r2SCAN+rVV10 predicts that ordered AgTe0.5Se1.5 (P63cm, #185) has an average volume per atom of 23.8 A^3/atom. DFT (r2SCAN) predicts that LaAuAl (Pnma, #62) has an average volume per atom of 23.2 A^3/atom. DFT (r2SCAN) predicts that Te4O11F2 (C2/c, #15) has an average volume per atom of 11.3 A^3/atom. r2SCAN+U+rVV10 gives Ba2CrO2(CO3) (P-421m) an average volume per atom of 14.3 A^3/atom. DFT (r2SCAN) gives LiTiNiAl (F-43m, #216) an average volume per atom of 12.8 A^3/atom. DFT (r2SCAN) predicts that LuSeCl (P21/m, #11) has an average volume per atom of 25.1 A^3/atom. DFT (r2SCAN) predicts that Cu2Co9O11 (P-1) has an average volume per atom of 9.6 A^3/atom. DFT (r2SCAN) predicts that Li5ZnGeAs (P-6m2) (no spin) has an average volume per atom of 16.0 A^3/atom. r2SCAN+rVV10 predicts that Ra2BiI (Fd-3m, #227) has an average volume per atom of 50.4 A^3/atom. r2SCAN+U gives K3CrF6 (P21/c) an average volume per atom of 16.2 A^3/atom. DFT (r2SCAN) gives TlMn7O12 (Im-3, #204) an average volume per atom of 10.1 A^3/atom. DFT (r2SCAN) predicts that rock-salt YTe (Fm-3m) has an average volume per atom of 29.3 A^3/atom. In the lab, YTe (Fm-3m) shows a volume of 28.30 Å³/atom (diffraction). r2SCAN+rVV10 gives CoTiO2(OH)3 (P1, #1) an average volume per atom of 8.4 A^3/atom. DFT (r2SCAN) gives M'-type YbTaO4 an average volume per atom of 11.9 A^3/atom. Measurements on it find a volume of 11.96 Å³/atom (diffraction). DFT (r2SCAN) gives YMgB8 (Cmmm, #65) an average volume per atom of 9.9 A^3/atom. r2SCAN+U predicts that Ruddlesden–Popper La4Co3O10 (P21/c, #14) has an average volume per atom of 12.4 A^3/atom. r2SCAN+rVV10 predicts that NaH4BO4 (P2, #3) has an average volume per atom of 8.3 A^3/atom. In the lab, NaH4BO4 (P21/c) shows a volume of 8.88 Å³/atom (diffraction). DFT (PBE) predicts that Tl10SeI8 (P1) has an average volume per atom of 46.5 A^3/atom. DFT (r2SCAN) gives V2MoRe (Fm-3m) an average volume per atom of 14.0 A^3/atom. DFT (r2SCAN) predicts that ordered Be3As1.5P0.5 (C2, #5) has an average volume per atom of 14.3 A^3/atom. r2SCAN+U gives CrTcCl6 (R3, #146) an average volume per atom of 24.2 A^3/atom. DFT (r2SCAN) gives ZrB3 (R-3m) an average volume per atom of 11.1 A^3/atom. r2SCAN+rVV10 gives Zn2Ni3O6 (C2/m, #12) an average volume per atom of 9.6 A^3/atom. DFT (PBE) predicts that Na3Gd3Mg2S8 (C2/m) has an average volume per atom of 21.8 A^3/atom. DFT (PBEsol) gives Pb3Mo2F12 (R3) an average volume per atom of 15.9 A^3/atom. DFT (PBE) predicts that K2NiH7 (R-3m, #166) has an average volume per atom of 13.3 A^3/atom. DFT (r2SCAN) predicts that LaPdGa6 (P4/mmm, #123) has an average volume per atom of 19.0 A^3/atom. hybrid DFT (HSE06) predicts that LiYS2 (P4/mmm) has an average volume per atom of 20.1 A^3/atom. r2SCAN+D4 gives CPNCl2 (Pnma) an average volume per atom of 22.1 A^3/atom. r2SCAN+rVV10 gives CsAgBrCl2 (I4/mmm, #139) an average volume per atom of 28.1 A^3/atom. DFT (r2SCAN) gives ordered Rb0.5Na0.5O (P63/mmc, #194) an average volume per atom of 16.7 A^3/atom. r2SCAN+rVV10 gives RuOF2 (Cmc21, #36) an average volume per atom of 11.7 A^3/atom.